Simulation summary

- tetragonal Si₂GeSn in P4̄m2, -2% [001] uniaxial strain: DFT (LDA) volume 23.4 Å³ per atom
- tetragonal VZrSr₂O₆ in P4/mmm: WC magnetic moment 0.10 μB per atom
- Pb2BiTaO6 in R-3: DFT (PBE) elastic constant C33 144.9 GPa, elastic constant C44 49.99 GPa, Poisson's ratio (Hill average) 0.321, longitudinal speed of sound in a polycrystal 4.081 km/s, transverse speed of sound in a polycrystal 2.094 km/s, elastic Debye temperature 279.9 K
- cubic RuVSi in F4̄3m: DFT (r2SCAN) density 6.498 g/cm³, mean distance to the nearest neighbour 2.463 Å, lattice constant a 5.689 Å, mean distance from the Ru site to its 8 nearest neighbours 2.463 Å
- cubic Al₃ScN₄ in Pm3̄m: DFT (PBE) volume 9.4 Å³ per atom
- TaW3Si8 in Immm: PW91 (remark: doubtful: the average over energy may be far from the value at the Fermi level itself, and can even change the other way) density of states within about 0.4 eV of the Fermi level 0.234 states/eV per atom
- rhombohedral GaIn₂AlO₆ in R3: vdW-DF-cx hole mass (harmonic mean over directions) 1.678 m_e
- orthorhombic In₂Ag₉Au in Cmmm, -1.6% [100] uniaxial strain: DFT (r2SCAN) (remark: doubtful) energy relative to the unstrained cell 1.999 meV/atom
- GaAlO3 in R3c, -0.75% biaxial strain in the (0001) plane: PET-OMat-S+D3(BJ) (machine-learned potential) volume 9.1 Å³ per atom
- WTaSe₄, two-dimensional structure: PW91 density of states within about 0.2 eV of the Fermi level 0.513 states/eV per atom
- ZnGaPS in R3m, -1% biaxial strain in the (0001) plane: DFT (PBEsol) energy relative to the unstrained cell 2.419 meV/atom, mean in-plane stress, positive in tension -1.842 GPa
- rock salt SnP: DFT (PBEsol) bulk modulus 83 GPa
- PbMnI4 in R-3m, +0.5% biaxial strain in the (0001) plane: PET-OMat-S+D3(BJ) (machine-learned potential) energy relative to the unstrained cell 0.245 meV/atom, mean in-plane stress, positive in tension 0.213 GPa
- HfVSiGe in Pmm2, +1.2% biaxial strain in the (001) plane: DFT (PBE) density of states within about 0.2 eV of the Fermi level 0.593 states/eV per atom, energy relative to the unstrained cell 2.425 meV/atom, mean in-plane stress, positive in tension 2.357 GPa
- tetragonal LuSiGeNbO₈ in I4̄m2, at the lattice parameters of LaSiGeNbO₈: DFT (LDA) calculated smallest direct gap 2.919 eV
- orthorhombic TiHfPbSrO₆ in Pmmm: MS2 calculated band gap 2.53 eV
- hexagonal Zr₃Si₃N₈ in P6̄, at the lattice parameters of Ge₃Si₃N₈: HSE06@PBE (remark: doubtful: a control may not isolate what it is meant to, or may not be quite as described) calculated smallest direct gap 2.152 eV
- orthorhombic Sn₂CuAu in Imm2, (100)-plane biaxial strain: +3%: PET-MAD-S 1.6 (machine-learned potential) energy relative to the unstrained cell 11.63 meV/atom, mean in-plane stress, positive in tension 2.803 GPa
- rhombohedral CoRh in R3̄m, at a pressure of 1.5 GPa: DFT (PBEsol) magnetic moment 1.07 μB per atom
- orthorhombic ZnGdCsSe₃ in Cmcm: PBE+U lattice constant a 4.227 Å, lattice constant b 16.28 Å, lattice constant c 11.14 Å; vs lab value: a = 4.168 Å (153 K, on the paper's own axes)
- monoclinic La₂GeSiO₇ in Cm: SevenNet-0+D3(BJ) (machine-learned potential) bulk modulus 105 GPa
- tetragonal SnTiPb₂O₆ in P4/mmm: SevenNet-l3i5 (machine-learned potential) shear modulus (Hill average) 78.85 GPa, Young's modulus (Hill average) 201.9 GPa, elastic constant C11 261.6 GPa, elastic constant C12 93.13 GPa, elastic constant C13 98.62 GPa, elastic constant C33 274.6 GPa
- rhombohedral ScMg₄Ca in R3m: DFT (r2SCAN) (remark: doubtful: it includes the strain energy of another functional's geometry) formation energy -0.03 eV per atom
- Cu3Au-type Au₃Pd: MACE-MPA-0 (machine-learned potential) formation energy -0.08 eV per atom; vs lab value: Au3Pd (alloy, Fm-3m): formation enthalpy = -32 kJ/mol (298 K, direct reaction calorimetry)